Calculated properties

With r2SCAN, we obtain for Bi2Al2Cr2O9 (P2) (remark: the magnetic order is undecided) a magnetic moment per atom of 0.0 μ_B/atom.
Calculations on Be6CuMn2 (P-3m1) with HSE06 yield a computed band gap of 0.0 eV.
Calculations on Cu2In2TiS4 (P42/mcm) with r2SCAN yield a magnetic moment per atom of 0.0 μ_B/atom.
With PBEsol, we obtain for MnTe (manganese monotelluride) (P6_3/m) a cell volume per atom of 22 Å^3/atom. Experimentally, MnTe (P63/mmc) has a volume of 25.70 Å³/atom (300 K, diffraction).
With r2SCAN, we obtain for BaFe2O4 (barium monoferrite) (P6_322) an enthalpy of formation of -2.2 eV/atom.
Calculations on BaGe4KRu4 (F222) with r2SCAN yield a magnetic moment per atom of 0.0 μ_B/atom.
With PBE+D3, we obtain for Br3ClO3S2 (P-1) a magnetic moment per atom of 0.0 μ_B/atom.
Calculations on BrCs6IO2 (P-6m2) with r²SCAN+rVV10 yield an enthalpy of formation of -1.5 eV/atom.
Calculations on Fe4K2O7 (P-31m) with r2SCAN yield an enthalpy of formation of -1.8 eV/atom.
Calculations on Cs3PbF5 (Pm) with r2SCAN yield a cell volume per atom of 25 Å^3/atom.
Calculations on GaLiO6Si2 (P2_1/c) with r2SCAN yield a r2SCAN high-frequency relative permittivity of 2.93.
Calculations on B2ErNi (Pnma) with PBE yield an enthalpy of formation of -0.5 eV/atom.
With r²SCAN+U, we obtain for Fe2LiO3 (C2/m) a D_calc of 4.99 g/cc.
With r²SCAN+D4, we obtain for OSeZr (P3m1) a D_calc of 5.67 g/cc and an energy above the lowest-energy combination of other phases of 225 meV/atom.
Calculations on CaBiO2I (Cmcm) with PBE yield a computed minimum direct energy gap of 3.08 eV.
Calculations on Cl2Hg3Te2 (I2_13) with PBE yield a D_calc of 6.80 g/cc, an energy above the lowest-energy combination of other phases of -27 meV/atom and an E_coh per atom of 1.61 eV/atom. Experimentally, Cl2Hg3Te2 (I213) has a density of 7.12 g/cm³ (powder).